First-principles data

Compound  Symmetry  System  Theory  Remark  Result  experiment
PbGeTe4  I422  +0.5% biaxial strain in the (001) plane  OFR2  -  mean atomic volume 30.2 A^3/atom  -
Ti2PtPdGa2  P-6m2  -  r2SCAN-L  -  average DOS within approximately ±0.2 eV of the Fermi level 0.639 states/eV per atom  -
CaLaAuCu  P3m1  -  PBEsol  -  single-crystal elastic constant C13 38.38 GPa; single-crystal elastic constant C33 118.7 GPa; single-crystal elastic constant C44 21.17 GPa; direction-averaged Drude plasma frequency 3.331 eV; ħω_p,ab 3.297 eV; Drude plasma energy ħω_p along the c axis 3.397 eV  -
monoclinic ScAsO₄ (scandium orthoarsenate)  P2₁/c  -  LDA  -  CBM effective mass 0.54 m₀  -
monoclinic Zn₄SeS₂Te  Cm  -  r2SCAN  -  mean nearest-neighbour (NN) distance of sulfur for a coordination number of 4 2.386 angstrom; mean nearest-neighbour (NN) distance of selenium for a coordination number of 4 2.454 angstrom  -
tetragonal B₇N₄P₃  I4̄m2  -  r2SCAN  -  E_f -0.54 eV per atom  -
NbCo4Al  F-43m  +0.75% uniaxial strain along [001]  r2SCAN  -  mean atomic volume 11.9 A^3/atom  -
orthorhombic V₂Na₂Br₅Cl  Amm2  -  PBEsol  not the ground state; doubtful: two programs disagree under PBEsol  highest spin moment of any atom 2.502 μ_B  -
monoclinic NaICl₂  C2/c  +1% biaxial strain in the (001) plane  HSE06  -  lowest zone-center optical phonon frequency (negative if imaginary) 31.80 cm⁻¹  -
rhombohedral NiSiO₃ (nickel metasilicate)  R3̄  -2.25% uniaxial strain along [0001]  PBEsol  -  magnetic moment 0.40 Bohr magnetons per atom  -
oP10-chromium tetraboride  -  -  vdW-DF-cx  -  average DOS within approximately ±0.4 eV of the Fermi level 0.117 states/eV per atom  -
tetragonal Al₆PdCa  P4/mmm  -0.8% biaxial strain in the (001) plane  HISS  -  mean atomic volume 19.1 A^3/atom  -
tetragonal Al₂BP₂As  I4̄m2  -  vdW-DF  -  directionally averaged hole effective mass (harmonic mean) 0.314 m₀  -
orthorhombic AuKNaP  Ama2  -  r2SCAN  -  E_f -0.55 eV per atom  -
Cu3GaS4  I-42m  -  MACE-MPA-0 (machine-learned potential)  -  bulk modulus B0 73 GPa  -
beta-cobalt monoaluminide  -  +3% biaxial strain in the (111) plane  MS-PBEl  -  calculated band gap Eg 0.00 eV  unstrained CoAl (Pm-3m): band gap 0 eV (metallic, no gap)
CO2  Cc  -  PBEsol  without LO-TO splitting  maximum zone-center phonon frequency (no LO-TO splitting) 1206 cm⁻¹  CO2 (alpha-CO2 (cubic), Pa-3): highest zone-centre phonon 2344 cm⁻¹ (film, 65 K, infrared transmission spectroscopy)
Sc3CoPd2Ag3Zn3  Imm2  -  HSE06  -  average DOS within approximately ±0.4 eV of the Fermi level 0.425 states/eV per atom; DOS spin polarization near EF 2.18 %; highest spin moment of any atom 1.931 μ_B; ScPdAgZn–ScCoAgZn mixing energy (F4̄3m endmembers as reference) -1.598 meV per atom  -
monoclinic BaBiO3  C2/m  -  r2SCAN+SOC  -  calculated minimum direct band gap 1.223 eV  -
monoclinic IrSiS  P2₁/c  -  B1WC  -  calculated band gap Eg 1.98 eV  -
triclinic GaAlIn₂Se₄  P1  -  PBEsol  -  a-axis length 6.165 angstrom; cell parameter along the b axis 6.279 angstrom; lattice constant c 6.842 angstrom; crystallographic density Dx 5.172 g/cm³; mean nearest-neighbour distance 2.566 angstrom; minimum first-shell coordination distance d_min of Ga 2.423 angstrom  -
MgTe  R3m  at 1 GPa  HSE06  -  calculated minimum direct band gap 3.406 eV  MgTe (F-43m) at ambient pressure: band gap 3.5 eV (quoted in the Experimental column of Table 1)
TiMoC  Cm  -  HSEsol  -  average DOS within approximately ±0.2 eV of the Fermi level 0.308 states/eV per atom  -
Ca2LaNbO6  C2/m  -  PBEsol  -  directionally averaged hole effective mass (harmonic mean) 2.147 m₀; G_VRH 50.62 GPa; VRH-averaged elastic modulus E 135.1 GPa; frequency of the highest optical mode at Γ in the computed cell 743.1 cm⁻¹; Poisson's ratio (Voigt–Reuss–Hill average) 0.335; polycrystalline longitudinal elastic wave velocity vl 6.500 km s⁻¹  -
Ag2Pd3Zn  P4/mmm  -  PBEsol  -  E_f -0.24 eV per atom  -
trigonal V₄CN  P3̄m1  -  r2SCAN  -  crystallographic density Dx 6.011 g/cm³; mean nearest-neighbour distance 2.004 angstrom; a-axis length 2.870 angstrom; lattice constant c 8.901 angstrom; average distance from the V site to its 3 nearest neighbors 2.004 angstrom  -
A-type yttrium(III) oxide  -  +0.75% uniaxial strain along [1-100]  PET-MAD-S 1.6 (machine-learned potential)  -  mean atomic volume 13.6 A^3/atom  unstrained Y2O3 (Ia-3): volume 14.87 Å³/atom (diffraction)
tetragonal Ba₂KSbO  P4/mmm  -  ωB97X  -  calculated band gap Eg 4.73 eV  -
tetragonal Al₂In₂AsSb₃  P4̄m2  -  PBEsol  -  CBM effective mass 0.03 m₀  -
hexagonal dilithium peroxide  -  +2% biaxial strain in the (11-20) plane  GLLB-SC  -  calculated band gap Eg 4.29 eV  unstrained LiO (P63/mmc): optical gap 3.0 eV (powder, 295 K, UV/Vis diffuse reflectance)
Ba2CrTeO6  Fm-3m  -  PBEsol+SOC  -  calculated band gap Eg 0.00 eV  -
FrRb2Ag3Bi2  R-3m  -  rev-vdW-DF2  -  calculated minimum direct band gap 1.181 eV  -